First-principles data

At the HSE06 hybrid DFT level, Hg9O6Br2 (No. 2) shows a theoretical Eg of 2.07 eV.
At the HSE06 hybrid DFT level, Rb2TlSb (Fm-3m) shows a theoretical Eg of 0.98 eV.
At the GGA-PBE level, Li3BN2 (P42/mnm) shows a theoretical Eg of 3.45 eV.
According to HSE06 hybrid DFT, Cs2Te (No. 136) has a theoretical Eg of 1.97 eV. In experiments on Cs2Te (Pnma), the band gap is 3.3 eV.
At the HSE06 hybrid DFT level, Tl3Hf2O4F3 (No. 139) shows a theoretical Eg of 3.67 eV.
At the HSE06 hybrid DFT level, Fe(OH)2F (No. 9) shows a theoretical Eg of 3.94 eV.
At the r2SCAN meta-GGA level, Ba2CoRuO6 (C2/m) shows a theoretical Eg of 0.64 eV.
At the r2SCAN meta-GGA level, ScRe3OsSi2 (P2/m) shows a theoretical Eg of 0.00 eV.
At the HSE06 hybrid DFT level, TlMnO4 (No. 62) shows a theoretical Eg of 2.08 eV.
According to r2SCAN meta-GGA, BeSiN2 (No. 26) has a theoretical Eg of 5.69 eV.
According to r2SCAN+rVV10, BaPtC2 (No. 129) has a theoretical Eg of 0.82 eV.
At the HSE06 hybrid DFT level, (H3O)GeF5 (P21) shows a theoretical Eg of 7.89 eV.
According to HSEsol, ordered MgTe0.25Se0.75 (No. 121) has a theoretical Eg of 3.21 eV.
According to HSE06 hybrid DFT, Ba3BiCl3 (Pm-3m) has a theoretical Eg of 1.55 eV.
According to HSE06 hybrid DFT, Ca2ZnP2 (No. 36) has a theoretical Eg of 1.71 eV.
According to GGA-PBE, YHfPO2 (No. 156) has a theoretical Eg of 0.90 eV.
At the DD-r2SCANH level, BeO (F-43m) shows a theoretical Eg of 10.81 eV. Measurements on BeO (wurtzite, P63mc) find a band gap of 10.6 eV.
According to r2SCAN+U, CaScMoO4 (No. 62) has a theoretical Eg of 3.03 eV.
According to r2SCAN meta-GGA, chalcopyrite AgGaS2 (No. 122) has a theoretical Eg of 1.55 eV. When it is measured, the band gap is 2.76 eV (chalcopyrite).
At the HSE06 hybrid DFT level, epsilon-Bi2O3 (Pccn) shows a theoretical Eg of 3.27 eV. Experiment gives Bi2O3 (monoclinic alpha (JCPDS 71-2274), P21/c) a band gap of 2.79 eV (powder, UV-vis diffuse reflectance).
At the HSE06 hybrid DFT level, TlSrF5 (No. 123) shows a theoretical Eg of 3.28 eV.
At the r2SCAN+U level, ordered K0.5Na0.5NiO2 (No. 25) shows a theoretical Eg of 0.95 eV.
At the HSE06 hybrid DFT level, AgScTe2 (No. 166) shows a theoretical Eg of 1.03 eV.
At the GW (G0W0@r2SCAN) level, LuAl(BO3)2 (R-3) shows a theoretical Eg of 9.13 eV.
At the HSE06 hybrid DFT level, ThI2Cl2 (No. 74) shows a theoretical Eg of 3.67 eV.
According to r2SCAN meta-GGA, Li3CrO4Cl (No. 129) has a theoretical Eg of 2.84 eV.
At the HSE06 hybrid DFT level, PtICl (No. 7) shows a theoretical Eg of 1.86 eV.
According to HSE06 hybrid DFT, SrMgBiF (No. 129) has a theoretical Eg of 1.35 eV.
According to PBE0, B1 RbF has a theoretical Eg of 8.30 eV. Experiment gives it a band gap of 10.0 eV (cubic NaCl).
At the HSE06 hybrid DFT level, LiBrO3 (No. 62) shows a theoretical Eg of 5.78 eV.
At the HSE06 hybrid DFT level, Re3SbS3 (No. 148) shows a theoretical Eg of 1.15 eV.
According to HSE06 hybrid DFT, NaYBe2F8 (No. 119) has a theoretical Eg of 10.39 eV.